* zinc-blende ZnO: PBEsol Poisson's ratio (Hill average) 0.375, longitudinal speed of sound in a polycrystal 5.891 km/s, transverse speed of sound in a polycrystal 2.634 km/s, elastic Debye temperature 388.1 K [measured: ZnO (P63mc): transverse speed of sound = 2.73 km/s (303 K); ZnO (hexagonal, P63mc): Poisson's ratio = 0.358 (293 K, polycrystal average from single-crystal data); ZnO (wurtzite, P63mc): Debye temperature = 416 K (calorimetric, low-temperature limit); ZnO (zincite, P63mc): longitudinal speed of sound = 6.4 km/s]
* Ga3Se2S, sheet: PBEsol calculated smallest direct gap 2.162 eV
* B2 In1 N2 Sb1 [No. 8]: PBEsol shortest distance from Sb to its first shell of neighbours 2.297 Å, longest distance from Sb to its first shell of neighbours 2.297 Å
* Co1 Fe1 [No. 74], biaxially strained by +1.6% in the (001) plane, cell otherwise fixed: MACE-MPA-0 (machine-learned potential) energy relative to the unstrained cell 8.790 meV/atom, mean in-plane stress, positive in tension 7.287 GPa
* As1 Co5 Sb1 [No. 227]: PBE formation energy 0.1 eV per atom
* ordered Sn$_{0.5}$Si$_{0.125}$Ge$_{0.375}$ [No. 8], +3% (001) biaxial strain: PW91 volume 31 Å³ per atom
* K2 O6 Sb1 Ta1 [No. 123]: MACE-MPA-0 (machine-learned potential) lowest optical phonon at the zone centre (negative if imaginary) 53.45 cm⁻¹
* Bi2 Ge1 Te4, freestanding sheet: PBEsol lowest optical phonon at the zone centre (negative if imaginary) 28.93 cm⁻¹
* SiGe7 [Pmm2], +2% biaxial strain in the (100) plane: GFN1-xTB (tight binding) volume 25 Å³ per atom
* layered LiCoO₂, +1% biaxial strain in the (0001) plane: PBE lattice constant a 2.876 Å, lattice constant c 13.92 Å, density 4.887 g/cm³, mean distance to the nearest neighbour 1.985 Å, shortest distance from O to its first shell of neighbours 1.941 Å, longest distance from O to its first shell of neighbours 2.119 Å [measured: unstrained LiCoO2 (R-3m): density = 5.1 g/cm³; unstrained LiCoO2 (layered, R-3m): a = 2.82, c = 14.06 Å]
* zinc-blende Si$_{0.5}$Ge$_{0.5}$ [No. 216]: PBE lattice constant a 5.612 Å, density 3.784 g/cm³, mean distance to the nearest neighbour 2.430 Å
* Br2 Cd1, freestanding sheet, in the HgBr$_2$ lattice: PBEsol electron affinity 4.0 eV
* Si3C2Ge [P3m1], at 8 GPa: WC density of states within about 0.2 eV of the Fermi level 0.240 states/eV per atom
* Au2 Th1 [No. 191]: SevenNet-0 (machine-learned potential) (remark: without LO-TO splitting) highest zone-center phonon frequency 121 cm⁻¹
* Au3 Cu1 Ni2 Sn2 [No. 38], -3.6% [100] uniaxial strain: PBEsol density of states within about 0.2 eV of the Fermi level 0.479 states/eV per atom, energy relative to the unstrained cell 5.655 meV/atom, uniaxial stress, positive in tension -3.156 GPa
* ThB6 [Pm-3m], +1.6% biaxial strain in the (001) plane, other dimensions held: MACE-MPA-0 (machine-learned potential) energy relative to the unstrained cell 7.743 meV/atom, mean in-plane stress, positive in tension 7.518 GPa
* KMo2AgC2 [P-6m2], +0.75% uniaxial strain along [0001]: SevenNet-l3i5 (machine-learned potential) volume 16 Å³ per atom
* O6 Sc3 Y1 [No. 146]: PBE calculated band gap 4.3 eV
* anatase-type SnO2 [I41/amd]: PBEsol (remark: without LO-TO splitting) highest zone-center phonon frequency 722 cm⁻¹ [measured: SnO2 (rutile, P42/mnm): highest zone-centre phonon = 776 cm⁻¹ (B2g Raman)]
* Mo2 Pt6 W1 [No. 12]: PET-OMat-S (machine-learned potential) volume 15 Å³ per atom
* Ni [No. 225]: PBEsol (remark: doubtful) elastic constant C11 312.5 GPa, elastic constant C12 184.0 GPa, Poisson's ratio (Hill average) 0.298, longitudinal speed of sound in a polycrystal 6.258 km/s [measured: C11 = 246.5 GPa (single crystal, 293 K, adiabatic), C12 = 147.3 GPa (single crystal, 293 K, adiabatic), Poisson's ratio = 0.3 (fcc, 298 K), longitudinal speed of sound = 6.04 km/s (polycrystal, 295 K)]
* NaMnGe3O8 [P-1]: PBE+U net magnetic moment 0.3 μB per atom
* ordered W$_{0.6}$Mo$_{0.4}$ [No. 12], [001], [010] shear strain component = +4.5%: PET-MAD-S 1.6 (machine-learned potential) energy relative to the unstrained cell 11.01 meV/atom, shear stress 5.016 GPa
* Co1 Sb6 Te2 [No. 189]: r²SCAN formation energy 0.3 eV per atom